Relaxed structures from a DFT study of Ge on Bi's site in Bi2Se3 (R-3m)

They can include metastable forms and reference structures, such as a clean host or a free molecule. Learned potentials proposed many of the starting structures, and made any amorphous part.

A periodic cell (Bi19GeSe30, charge -1), relaxed in r2SCAN+rVV10 with forces of up to 0.13 eV/Å left:
50
Lattice="-10.3616 3.5894 0 -4.1447 -4.7858 -9.76 -6.217 -5.9823 9.76" pbc="T T T"
Se -4.142 -4.782 -9.754
Bi -12.429 -2.391 -7.83
Bi -8.293 -2.397 -7.827
Se -14.511 -3.589 -6.28
Se -10.352 -3.6 -6.284
Se -6.229 -3.601 -6.284
Se -12.423 0.028 -6.283
Se -16.584 -4.789 -3.477
Se -12.436 -4.792 -3.479
Se -8.294 -4.804 -3.479
Se -14.516 -1.208 -3.483
Se -10.379 -1.202 -3.475
Se -6.23 -1.21 -3.48
Bi -18.663 -5.993 -1.931
Bi -10.368 -5.979 -1.924
Bi -6.216 -5.983 -1.914
Bi -14.514 -5.946 -1.894
Bi -12.431 -2.384 -1.919
Bi -8.271 -2.406 -1.893
Bi -4.152 -2.396 -1.923
Bi -10.397 1.171 -1.893
Se -16.585 -7.179 0
Se -12.439 -7.175 0.003
Se -8.295 -7.182 0.006
Se -14.508 -3.593 -0.013
Se -10.364 -3.592 0
Se -6.221 -3.586 -0.021
Se -12.437 -0.001 -0.019
Se -8.294 0.001 0.005
Se -4.149 -0.002 0.004
Bi -10.367 -8.371 1.943
Bi -8.231 -4.79 1.94
Bi -16.542 -4.727 1.932
Bi -12.447 -4.733 1.939
Bi -6.204 -1.258 1.93
Bi -2.106 -1.255 1.925
Ge -14.502 -1.202 1.941
Bi -10.416 -1.204 1.929
Se -6.086 -5.901 3.421
Se -4.145 -2.533 3.408
Se -12.554 -2.31 3.419
Se -14.5 -5.963 3.486
Se -10.35 -5.954 3.479
Se -8.3 -2.391 3.484
Se -8.297 -7.185 6.278
Se -14.51 -3.593 6.279
Se -10.377 -3.599 6.279
Se -6.228 -3.596 6.278
Bi -12.454 -4.774 7.825
Bi -8.313 -4.777 7.826

A periodic cell (Bi19GeSe30, charge +1), relaxed in r2SCAN+rVV10:
50
Lattice="-10.3616 3.5894 0 -4.1447 -4.7858 -9.76 -6.217 -5.9823 9.76" pbc="T T T"
Bi -12.419 -2.357 -7.812
Bi -8.284 -2.426 -7.828
Se -10.354 -3.617 -6.299
Se -6.212 -3.598 -6.269
Se -14.489 -3.549 -6.255
Se -12.384 0.059 -6.309
Se -16.619 -4.806 -3.463
Se -12.439 -4.761 -3.501
Se -8.302 -4.814 -3.497
Se -14.527 -1.217 -3.504
Se -10.432 -1.179 -3.508
Se -6.197 -1.22 -3.499
Bi -10.371 -5.986 -1.951
Bi -12.484 -2.411 -1.973
Bi -10.382 1.189 -1.988
Bi -18.681 -5.963 -1.917
Bi -14.515 -5.955 -1.907
Bi -6.231 -5.989 -1.924
Bi -8.289 -2.415 -1.928
Bi -4.209 -2.411 -1.932
Se -14.508 -3.689 -0.09
Se -6.281 -3.54 -0.104
Se -16.575 -7.151 0
Se -8.297 -7.196 -0.021
Se -12.438 -7.139 0.02
Se -10.334 -3.582 0.021
Se -4.167 -0.02 -0.012
Se -0.029 -0.02 0.028
Se -8.296 -0.031 0.052
Se -12.965 -0.298 0.417
Bi -16.48 -4.785 1.821
Bi -8.282 -4.712 1.816
Bi -10.329 -8.371 1.929
Bi -12.456 -4.824 1.871
Bi -10.361 -1.156 1.948
Bi -6.251 -1.211 1.858
Bi -2.035 -1.176 1.951
Ge -14.147 -0.974 2.463
Se -5.781 -5.717 3.134
Se -10.331 -5.945 3.426
Se -14.492 -6 3.458
Se -8.322 -2.382 3.459
Se -4.1 -2.442 3.554
Se -12.481 -2.31 3.556
Se -8.267 -7.172 6.242
Se -10.401 -3.679 6.244
Se -14.601 -3.662 6.292
Se -6.256 -3.605 6.272
Bi -12.408 -4.812 7.817
Bi -8.321 -4.801 7.797

A periodic cell (Bi19GeSe30, atomic moments summing to 0.7 μB), relaxed in r2SCAN+rVV10 with forces of up to 0.19 eV/Å left:
50
Lattice="-10.3616 3.5894 0 -4.1447 -4.7858 -9.76 -6.217 -5.9823 9.76" pbc="T T T"
Se -4.162 -4.787 -9.743
Bi -12.424 -2.385 -7.806
Bi -8.287 -2.415 -7.816
Se -14.512 -3.578 -6.273
Se -10.35 -3.608 -6.272
Se -6.226 -3.613 -6.273
Se -12.409 0.034 -6.267
Se -16.592 -4.797 -3.474
Se -12.447 -4.8 -3.473
Se -8.288 -4.814 -3.483
Se -14.507 -1.213 -3.495
Se -10.355 -1.214 -3.463
Se -6.222 -1.198 -3.48
Bi -18.666 -5.985 -1.924
Bi -10.367 -5.984 -1.92
Bi -6.214 -5.987 -1.92
Bi -14.517 -5.945 -1.888
Bi -12.44 -2.388 -1.924
Bi -8.265 -2.414 -1.898
Bi -4.145 -2.395 -1.942
Bi -10.395 1.177 -1.896
Se -16.589 -7.167 0.015
Se -12.436 -7.165 0.015
Se -8.293 -7.181 0.012
Se -10.346 -3.59 0.013
Se -6.159 -3.608 0.01
Se -14.501 -3.544 0.021
Se -12.491 -0.029 0.012
Se -8.306 -0.017 0.021
Se -4.153 -0.005 0.002
Bi -16.539 -4.757 1.92
Bi -12.459 -4.77 1.926
Bi -8.259 -4.771 1.922
Bi -10.406 -1.179 1.919
Bi -6.222 -1.246 1.915
Bi -2.079 -1.239 1.904
Bi -10.36 -8.371 1.955
Ge -14.51 -1.197 1.962
Se -6.009 -5.857 3.362
Se -4.147 -2.614 3.352
Se -12.646 -2.272 3.358
Se -14.499 -5.977 3.491
Se -10.346 -5.946 3.489
Se -8.318 -2.382 3.481
Se -8.268 -7.171 6.261
Se -14.531 -3.603 6.291
Se -10.397 -3.575 6.274
Se -6.232 -3.593 6.278
Bi -12.448 -4.771 7.826
Bi -8.309 -4.776 7.822

A periodic cell (Bi37GeSe57, atomic moments summing to 0.7 μB), relaxed in r2SCAN+rVV10 with forces of up to 0.13 eV/Å left:
95
Lattice="-4.1447 9.5717 -9.76 -14.5063 3.5894 0 -4.1447 11.9646 9.76" pbc="T T T"
Se -4.147 9.578 -9.749
Bi -8.297 11.945 -7.837
Bi -16.584 11.961 -7.832
Bi -12.444 11.965 -7.829
Se -4.141 7.17 -6.29
Se -14.506 10.762 -6.288
Se -10.364 10.762 -6.288
Se -6.215 10.763 -6.291
Se -16.575 14.36 -6.286
Se -12.409 14.376 -6.307
Se -8.289 14.353 -6.306
Se -10.36 5.983 -3.47
Se -6.208 5.986 -3.468
Se -16.573 9.567 -3.476
Se -12.426 9.576 -3.479
Se -8.285 9.577 -3.471
Se -4.133 9.576 -3.483
Se -14.497 13.165 -3.474
Se -10.345 13.164 -3.464
Se -6.217 13.166 -3.471
Se -16.572 16.756 -3.473
Se -12.417 16.758 -3.485
Se -8.289 16.755 -3.463
Bi -12.424 4.792 -1.913
Bi -8.276 4.791 -1.928
Bi -4.132 4.833 -1.892
Bi -14.487 8.377 -1.935
Bi -10.347 8.38 -1.927
Bi -6.196 8.388 -1.928
Bi -16.565 11.96 -1.938
Bi -12.414 11.975 -1.936
Bi -8.248 11.951 -1.894
Bi -14.531 15.542 -1.905
Bi -18.646 15.56 -1.934
Bi -10.359 15.56 -1.938
Bi -6.21 15.563 -1.922
Bi -12.416 19.136 -1.928
Bi -16.574 19.157 -1.935
Bi -8.28 19.153 -1.907
Se -10.356 3.59 0.003
Se -6.213 3.605 0.008
Se -2.069 3.607 0.01
Se -12.434 7.179 -0.002
Se -8.282 7.181 -0.009
Se -4.141 7.234 0.002
Se -6.172 10.744 -0.005
Se -14.501 10.751 -0.013
Se -10.345 10.763 0.007
Se -16.599 14.339 -0.017
Se -12.444 14.347 0.006
Se -8.285 14.344 0.013
Se -18.651 17.944 -0.009
Se -14.528 17.945 0.002
Se -10.361 17.94 0.011
Se -20.73 21.536 0.004
Se -16.578 21.537 0.004
Se -12.441 21.527 0.009
Bi -14.512 5.99 1.932
Bi -10.36 5.986 1.931
Bi -6.186 5.992 1.887
Bi -16.624 9.584 1.882
Bi -12.447 9.562 1.934
Bi -8.265 9.589 1.888
Bi -10.392 13.15 1.935
Bi -6.23 13.105 1.882
Bi -14.548 13.17 1.883
Bi -16.59 16.701 1.883
Bi -12.441 16.744 1.924
Bi -8.288 16.729 1.932
Bi -18.661 20.32 1.928
Bi -14.532 20.325 1.929
Bi -10.368 20.327 1.924
Ge -4.156 9.555 1.997
Se -16.786 12.077 3.33
Se -18.655 15.301 3.324
Se -6.022 8.482 3.35
Se -14.53 8.398 3.462
Se -10.334 8.382 3.458
Se -12.47 11.959 3.464
Se -8.292 11.961 3.458
Se -14.518 15.538 3.452
Se -10.372 15.549 3.474
Se -6.209 15.509 3.457
Se -16.596 19.102 3.458
Se -12.442 19.133 3.469
Se -14.523 10.785 6.286
Se -10.35 10.774 6.292
Se -6.218 10.783 6.301
Se -16.582 14.361 6.305
Se -12.43 14.356 6.294
Se -8.289 14.376 6.308
Se -18.653 17.924 6.29
Bi -14.496 13.173 7.849
Bi -10.343 13.166 7.84
Bi -6.219 13.172 7.843

A periodic cell (Bi37GeSe57, charge -1), relaxed in r2SCAN+rVV10:
95
Lattice="-4.1447 9.5717 -9.76 -14.5063 3.5894 0 -4.1447 11.9646 9.76" pbc="T T T"
Se -4.144 9.572 -9.744
Bi -16.581 11.961 -7.819
Bi -12.431 11.976 -7.818
Bi -8.293 11.967 -7.827
Se -4.146 7.169 -6.267
Se -14.503 10.765 -6.264
Se -10.363 10.767 -6.268
Se -6.22 10.772 -6.268
Se -16.58 14.363 -6.267
Se -12.42 14.381 -6.274
Se -8.291 14.372 -6.266
Se -10.36 5.978 -3.485
Se -6.216 5.98 -3.484
Se -16.573 9.57 -3.485
Se -12.429 9.568 -3.492
Se -8.284 9.568 -3.485
Se -4.139 9.571 -3.493
Se -14.507 13.16 -3.487
Se -10.367 13.167 -3.489
Se -6.213 13.163 -3.484
Se -16.579 16.754 -3.485
Se -12.417 16.76 -3.489
Se -8.283 16.752 -3.483
Bi -12.432 4.788 -1.923
Bi -8.279 4.787 -1.929
Bi -4.139 4.824 -1.891
Bi -14.503 8.373 -1.933
Bi -10.353 8.38 -1.932
Bi -6.2 8.382 -1.92
Bi -8.255 11.947 -1.892
Bi -16.575 11.968 -1.922
Bi -12.418 11.972 -1.94
Bi -18.647 15.547 -1.921
Bi -14.53 15.537 -1.903
Bi -10.37 15.543 -1.938
Bi -6.221 15.552 -1.929
Bi -16.577 19.144 -1.932
Bi -12.433 19.123 -1.934
Bi -8.292 19.142 -1.923
Se -10.362 3.587 0.007
Se -6.217 3.59 0.004
Se -2.071 3.592 0.004
Se -12.435 7.178 0.001
Se -8.286 7.177 -0.004
Se -4.144 7.171 -0.028
Se -14.506 10.762 0
Se -10.358 10.764 -0.001
Se -6.22 10.767 -0.03
Se -8.287 14.349 0.009
Se -16.569 14.359 -0.031
Se -12.434 14.351 0.003
Se -18.651 17.94 0.004
Se -14.51 17.944 0.006
Se -10.361 17.943 0.017
Se -20.724 21.533 0.012
Se -16.581 21.535 0.014
Se -12.438 21.537 0.018
Bi -14.512 5.998 1.94
Bi -10.354 5.988 1.944
Bi -6.18 6.04 1.936
Bi -16.613 9.627 1.931
Bi -12.43 9.57 1.943
Bi -8.225 9.57 1.933
Bi -10.375 13.144 1.933
Bi -6.191 13.094 1.932
Bi -14.579 13.154 1.928
Bi -16.62 16.678 1.931
Bi -12.447 16.735 1.931
Bi -8.283 16.724 1.94
Bi -18.652 20.323 1.946
Bi -14.526 20.322 1.94
Bi -10.367 20.331 1.936
Ge -4.149 9.564 1.987
Se -6.093 8.446 3.433
Se -16.703 12.034 3.433
Se -18.655 15.402 3.434
Se -14.519 8.399 3.486
Se -10.338 8.379 3.487
Se -12.459 11.963 3.484
Se -8.285 11.95 3.49
Se -14.522 15.539 3.49
Se -10.368 15.539 3.491
Se -6.211 15.52 3.489
Se -16.592 19.11 3.489
Se -12.442 19.132 3.492
Se -14.511 10.773 6.273
Se -10.36 10.761 6.276
Se -6.211 10.763 6.28
Se -8.289 14.341 6.278
Se -16.576 14.355 6.283
Se -12.431 14.352 6.277
Se -18.651 17.935 6.271
Bi -14.502 13.161 7.839
Bi -10.345 13.166 7.835
Bi -6.228 13.166 7.829

A periodic cell (Bi37GeSe57, charge +1), relaxed in r2SCAN+rVV10:
95
Lattice="-4.1447 9.5717 -9.76 -14.5063 3.5894 0 -4.1447 11.9646 9.76" pbc="T T T"
Bi -8.293 11.946 -7.822
Bi -16.582 11.98 -7.836
Bi -12.449 11.98 -7.83
Se -4.146 7.184 -6.275
Se -14.51 10.771 -6.281
Se -10.378 10.771 -6.274
Se -6.217 10.768 -6.277
Se -16.57 14.368 -6.283
Se -12.402 14.406 -6.324
Se -8.295 14.351 -6.325
Se -10.383 5.976 -3.513
Se -6.234 5.982 -3.528
Se -16.576 9.599 -3.513
Se -12.441 9.577 -3.517
Se -8.299 9.559 -3.529
Se -4.148 9.572 -3.517
Se -14.522 13.167 -3.518
Se -10.423 13.198 -3.524
Se -6.2 13.155 -3.511
Se -12.491 16.733 -3.477
Se -8.336 16.732 -3.48
Se -16.588 16.761 -3.511
Bi -8.303 4.791 -1.971
Bi -4.163 4.812 -1.951
Bi -10.366 8.368 -1.971
Bi -6.226 8.37 -1.969
Bi -16.616 11.915 -1.958
Bi -12.453 11.987 -1.988
Bi -18.717 15.554 -1.96
Bi -14.503 15.579 -2.012
Bi -12.447 4.787 -1.927
Bi -14.489 8.382 -1.94
Bi -8.277 11.931 -1.947
Bi -10.371 15.517 -1.934
Bi -6.221 15.567 -1.935
Bi -8.301 19.139 -1.911
Bi -16.601 19.152 -1.941
Bi -12.449 19.173 -1.887
Se -4.146 7.095 -0.116
Se -6.291 10.814 -0.115
Se -10.367 3.591 -0.018
Se -6.215 3.617 -0.007
Se -2.08 3.612 0.005
Se -12.45 7.196 -0.021
Se -8.291 7.181 -0.043
Se -14.513 10.768 -0.012
Se -10.345 10.765 -0.007
Se -12.488 14.345 0.007
Se -8.291 14.34 0.012
Se -18.664 17.942 -0.013
Se -14.554 17.924 0.006
Se -10.379 17.942 0.004
Se -20.735 21.525 -0.009
Se -16.588 21.539 -0.002
Se -12.454 21.526 -0.012
Se -17.104 14.059 0.411
Bi -6.144 5.967 1.78
Bi -16.609 9.55 1.827
Bi -8.279 9.65 1.78
Bi -6.258 13.136 1.846
Bi -14.504 5.98 1.923
Bi -10.341 5.999 1.92
Bi -12.446 9.554 1.924
Bi -14.498 13.17 1.939
Bi -10.396 13.176 1.931
Bi -16.566 16.768 1.943
Bi -12.429 16.765 1.935
Bi -8.296 16.751 1.941
Bi -18.664 20.341 1.918
Bi -14.522 20.35 1.926
Bi -10.364 20.333 1.929
Ge -3.778 9.787 2.453
Se -5.782 8.632 3.091
Se -10.317 8.4 3.439
Se -8.308 11.961 3.434
Se -14.541 8.392 3.453
Se -16.62 12.034 3.547
Se -12.466 11.962 3.49
Se -18.62 15.493 3.546
Se -6.227 15.514 3.457
Se -14.506 15.562 3.486
Se -10.376 15.555 3.495
Se -16.596 19.13 3.489
Se -12.449 19.149 3.485
Se -8.298 14.289 6.223
Se -12.446 14.353 6.247
Se -6.252 10.731 6.278
Se -14.535 10.775 6.258
Se -10.37 10.758 6.265
Se -16.592 14.356 6.296
Se -18.67 17.938 6.257
Bi -14.502 13.173 7.838
Bi -10.36 13.152 7.775
Bi -6.247 13.153 7.782
Se -4.156 11.962 9.755

A periodic cell (Bi19GeSe30, charge +1), relaxed in HSE06:
50
Lattice="-10.3616 3.5894 0 -4.1447 -4.7858 -9.76 -6.217 -5.9823 9.76" pbc="T T T"
Se -4.168 -4.8 -9.726
Bi -12.419 -2.353 -7.825
Bi -8.279 -2.433 -7.841
Se -10.353 -3.611 -6.338
Se -6.213 -3.609 -6.309
Se -14.488 -3.547 -6.289
Se -12.39 0.05 -6.343
Se -12.442 -4.755 -3.461
Se -8.302 -4.812 -3.453
Se -14.532 -1.222 -3.464
Se -10.452 -1.166 -3.464
Se -6.198 -1.22 -3.461
Se -16.628 -4.803 -3.43
Bi -12.487 -2.414 -1.971
Bi -10.372 1.204 -1.986
Bi -18.69 -5.957 -1.901
Bi -10.371 -5.983 -1.935
Bi -6.239 -5.993 -1.914
Bi -14.525 -5.941 -1.888
Bi -8.289 -2.417 -1.907
Bi -4.229 -2.407 -1.922
Se -14.509 -3.704 -0.089
Se -6.294 -3.528 -0.113
Se -8.299 -7.198 -0.022
Se -16.575 -7.144 0.002
Se -12.44 -7.133 0.021
Se -10.324 -3.584 0.022
Se -4.172 -0.022 -0.012
Se -8.29 -0.037 0.062
Se -12.981 -0.313 0.421
Bi -16.469 -4.796 1.803
Bi -8.293 -4.697 1.794
Bi -6.254 -1.201 1.839
Bi -10.322 -8.376 1.916
Bi -12.444 -4.843 1.854
Bi -10.364 -1.152 1.94
Bi -2.031 -1.187 1.94
Ge -14.128 -0.968 2.452
Se -5.764 -5.71 3.059
Se -14.482 -6.005 3.413
Se -10.325 -5.946 3.386
Se -8.325 -2.376 3.413
Se -4.086 -2.44 3.528
Se -12.468 -2.306 3.531
Se -8.277 -7.178 6.296
Se -14.597 -3.665 6.327
Se -10.397 -3.697 6.287
Se -6.26 -3.598 6.313
Bi -12.4 -4.817 7.835
Bi -8.322 -4.803 7.808

A periodic cell (Bi19GeSe30, net moment 1 μB), relaxed in HSE06 with forces of up to 0.15 eV/Å left:
50
Lattice="-10.3616 3.5894 0 -4.1447 -4.7858 -9.76 -6.217 -5.9823 9.76" pbc="T T T"
Se -4.163 -4.788 -9.741
Bi -12.417 -2.386 -7.827
Bi -8.284 -2.418 -7.835
Se -14.506 -3.578 -6.331
Se -10.348 -3.609 -6.329
Se -6.223 -3.611 -6.329
Se -12.41 0.032 -6.324
Se -16.594 -4.794 -3.413
Se -12.453 -4.798 -3.419
Se -8.291 -4.809 -3.42
Se -14.508 -1.215 -3.436
Se -10.36 -1.214 -3.407
Se -6.225 -1.196 -3.426
Bi -18.668 -5.985 -1.905
Bi -10.372 -5.981 -1.903
Bi -6.22 -5.983 -1.9
Bi -14.52 -5.941 -1.866
Bi -12.441 -2.387 -1.904
Bi -8.269 -2.409 -1.878
Bi -4.156 -2.394 -1.919
Bi -10.396 1.178 -1.877
Se -16.588 -7.166 0.014
Se -12.436 -7.165 0.014
Se -8.293 -7.182 0.011
Se -10.345 -3.59 0.012
Se -6.161 -3.607 0.008
Se -14.503 -3.545 0.021
Se -12.487 -0.025 0.009
Se -8.305 -0.018 0.024
Se -4.152 -0.007 0.002
Bi -10.357 -8.372 1.936
Bi -16.533 -4.766 1.896
Bi -12.459 -4.774 1.899
Bi -8.262 -4.764 1.895
Bi -10.402 -1.179 1.891
Bi -6.224 -1.249 1.888
Bi -2.072 -1.24 1.88
Ge -14.505 -1.197 1.96
Se -6.013 -5.858 3.305
Se -4.147 -2.612 3.296
Se -12.64 -2.276 3.306
Se -14.493 -5.977 3.436
Se -10.341 -5.945 3.427
Se -8.314 -2.38 3.423
Se -8.279 -7.177 6.328
Se -14.529 -3.605 6.349
Se -10.394 -3.579 6.338
Se -6.236 -3.592 6.335
Bi -12.449 -4.771 7.844
Bi -8.308 -4.778 7.841

A periodic cell (Bi19GeSe30, charge -1), relaxed in HSE06:
50
Lattice="-10.3616 3.5894 0 -4.1447 -4.7858 -9.76 -6.217 -5.9823 9.76" pbc="T T T"
Se -4.143 -4.783 -9.752
Bi -12.431 -2.392 -7.85
Bi -8.285 -2.4 -7.845
Se -14.511 -3.589 -6.33
Se -10.351 -3.595 -6.341
Se -6.224 -3.6 -6.334
Se -12.42 0.025 -6.337
Se -16.586 -4.785 -3.426
Se -12.437 -4.791 -3.431
Se -8.297 -4.804 -3.42
Se -14.521 -1.207 -3.433
Se -10.387 -1.202 -3.422
Se -6.23 -1.209 -3.436
Bi -18.667 -5.994 -1.913
Bi -10.372 -5.981 -1.907
Bi -6.218 -5.98 -1.894
Bi -14.515 -5.942 -1.874
Bi -12.437 -2.383 -1.902
Bi -8.267 -2.402 -1.876
Bi -4.161 -2.395 -1.905
Bi -10.401 1.176 -1.876
Se -16.585 -7.179 0
Se -12.438 -7.175 0.002
Se -8.293 -7.18 0.007
Se -14.512 -3.602 -0.015
Se -10.365 -3.59 0
Se -6.231 -3.579 -0.025
Se -12.427 0.006 -0.026
Se -8.295 -0.001 0.005
Se -4.146 -0.005 0.005
Bi -10.362 -8.375 1.924
Bi -8.227 -4.792 1.923
Bi -16.538 -4.728 1.914
Bi -12.447 -4.737 1.92
Bi -6.196 -1.261 1.912
Bi -2.105 -1.256 1.907
Ge -14.498 -1.205 1.931
Bi -10.415 -1.204 1.913
Se -14.499 -5.962 3.439
Se -10.348 -5.955 3.423
Se -6.09 -5.904 3.378
Se -4.142 -2.528 3.364
Se -8.292 -2.391 3.428
Se -12.546 -2.316 3.373
Se -8.31 -7.187 6.332
Se -14.504 -3.592 6.326
Se -10.373 -3.606 6.333
Se -6.234 -3.597 6.325
Bi -12.454 -4.773 7.841
Bi -8.315 -4.778 7.846

A periodic cell (Bi19GeSe30, charge +1), relaxed in DD-RSH-CAM:
50
Lattice="-10.3616 3.5894 0 -4.1447 -4.7858 -9.76 -6.217 -5.9823 9.76" pbc="T T T"
Bi -12.417 -2.353 -7.821
Bi -8.279 -2.43 -7.836
Se -10.354 -3.615 -6.331
Se -6.212 -3.602 -6.295
Se -14.488 -3.548 -6.286
Se -12.385 0.057 -6.333
Se -12.445 -4.762 -3.469
Se -8.301 -4.816 -3.464
Se -14.524 -1.219 -3.469
Se -10.443 -1.17 -3.472
Se -6.202 -1.22 -3.466
Se -16.629 -4.807 -3.441
Bi -12.484 -2.421 -1.971
Bi -10.374 1.208 -1.996
Bi -18.689 -5.965 -1.907
Bi -10.372 -5.976 -1.94
Bi -6.235 -5.99 -1.917
Bi -14.525 -5.944 -1.894
Bi -8.292 -2.419 -1.915
Bi -4.228 -2.405 -1.925
Se -14.507 -3.69 -0.086
Se -6.285 -3.533 -0.112
Se -16.576 -7.151 0
Se -8.298 -7.195 -0.023
Se -12.439 -7.139 0.017
Se -10.329 -3.582 0.022
Se -4.168 -0.019 -0.014
Se -0.027 -0.02 0.03
Se -8.299 -0.031 0.055
Se -12.976 -0.311 0.422
Bi -16.475 -4.795 1.808
Bi -8.285 -4.699 1.797
Bi -6.248 -1.209 1.843
Bi -10.326 -8.375 1.921
Bi -12.444 -4.833 1.858
Bi -10.359 -1.16 1.943
Bi -2.033 -1.18 1.941
Ge -14.142 -0.971 2.46
Se -5.781 -5.72 3.085
Se -14.483 -5.999 3.422
Se -10.319 -5.943 3.391
Se -8.317 -2.378 3.424
Se -4.089 -2.436 3.54
Se -12.474 -2.307 3.538
Se -8.284 -7.181 6.282
Se -14.591 -3.669 6.32
Se -10.398 -3.688 6.277
Se -6.26 -3.594 6.31
Bi -12.404 -4.814 7.83
Bi -8.319 -4.806 7.803

A periodic cell (Bi19GeSe30, net moment 1 μB), relaxed in DD-RSH-CAM with forces of up to 0.12 eV/Å left:
50
Lattice="-10.3616 3.5894 0 -4.1447 -4.7858 -9.76 -6.217 -5.9823 9.76" pbc="T T T"
Se -4.163 -4.788 -9.741
Bi -12.418 -2.386 -7.821
Bi -8.284 -2.417 -7.83
Se -14.506 -3.577 -6.316
Se -10.348 -3.608 -6.313
Se -6.223 -3.611 -6.313
Se -12.41 0.034 -6.307
Se -14.508 -1.216 -3.453
Se -16.594 -4.796 -3.428
Se -12.454 -4.8 -3.435
Se -8.291 -4.811 -3.436
Se -10.36 -1.214 -3.423
Se -6.225 -1.197 -3.442
Bi -18.668 -5.986 -1.911
Bi -10.372 -5.981 -1.908
Bi -6.22 -5.984 -1.906
Bi -14.52 -5.942 -1.872
Bi -12.44 -2.388 -1.91
Bi -8.269 -2.41 -1.884
Bi -4.156 -2.394 -1.925
Bi -10.395 1.179 -1.882
Se -16.588 -7.167 0.014
Se -12.435 -7.164 0.014
Se -8.293 -7.182 0.011
Se -10.345 -3.59 0.012
Se -6.16 -3.606 0.007
Se -14.502 -3.544 0.021
Se -12.489 -0.026 0.008
Se -8.306 -0.019 0.023
Se -4.152 -0.006 0.001
Bi -10.357 -8.372 1.942
Bi -16.534 -4.765 1.903
Bi -12.458 -4.772 1.906
Bi -8.26 -4.766 1.902
Bi -10.404 -1.18 1.899
Bi -6.222 -1.249 1.895
Bi -2.074 -1.24 1.886
Ge -14.505 -1.196 1.962
Se -6.011 -5.857 3.322
Se -4.147 -2.611 3.312
Se -12.642 -2.275 3.323
Se -10.341 -5.944 3.445
Se -8.314 -2.38 3.439
Se -14.493 -5.976 3.453
Se -8.277 -7.177 6.31
Se -14.53 -3.606 6.332
Se -10.395 -3.58 6.32
Se -6.236 -3.593 6.318
Bi -12.449 -4.77 7.839
Bi -8.308 -4.777 7.835

A periodic cell (Bi19GeSe30, charge -1), relaxed in DD-RSH-CAM:
50
Lattice="-10.3616 3.5894 0 -4.1447 -4.7858 -9.76 -6.217 -5.9823 9.76" pbc="T T T"
Se -4.143 -4.783 -9.752
Bi -12.431 -2.391 -7.844
Bi -8.285 -2.399 -7.84
Se -14.511 -3.588 -6.313
Se -10.351 -3.595 -6.325
Se -6.224 -3.599 -6.318
Se -12.42 0.026 -6.321
Se -6.231 -1.21 -3.453
Se -16.586 -4.786 -3.442
Se -12.437 -4.792 -3.447
Se -8.296 -4.805 -3.436
Se -14.521 -1.209 -3.45
Se -10.387 -1.203 -3.437
Bi -18.667 -5.993 -1.919
Bi -10.372 -5.981 -1.913
Bi -6.218 -5.98 -1.9
Bi -14.515 -5.941 -1.879
Bi -12.437 -2.383 -1.908
Bi -8.267 -2.402 -1.881
Bi -4.161 -2.395 -1.911
Bi -10.401 1.176 -1.881
Se -16.585 -7.179 0
Se -12.438 -7.175 0.002
Se -8.293 -7.18 0.007
Se -14.511 -3.598 -0.014
Se -10.365 -3.59 0
Se -6.228 -3.582 -0.023
Se -12.43 0.004 -0.025
Se -8.295 -0.001 0.005
Se -4.147 -0.004 0.005
Bi -10.362 -8.374 1.929
Bi -8.228 -4.792 1.929
Bi -16.538 -4.729 1.919
Bi -12.447 -4.738 1.925
Bi -6.197 -1.26 1.917
Bi -2.104 -1.255 1.912
Ge -14.498 -1.205 1.936
Bi -10.414 -1.203 1.918
Se -10.348 -5.954 3.44
Se -6.087 -5.901 3.393
Se -4.142 -2.53 3.378
Se -8.292 -2.39 3.444
Se -12.547 -2.314 3.388
Se -14.499 -5.961 3.456
Se -8.311 -7.188 6.316
Se -14.506 -3.593 6.311
Se -10.374 -3.605 6.317
Se -6.234 -3.598 6.309
Bi -12.454 -4.773 7.836
Bi -8.315 -4.778 7.84
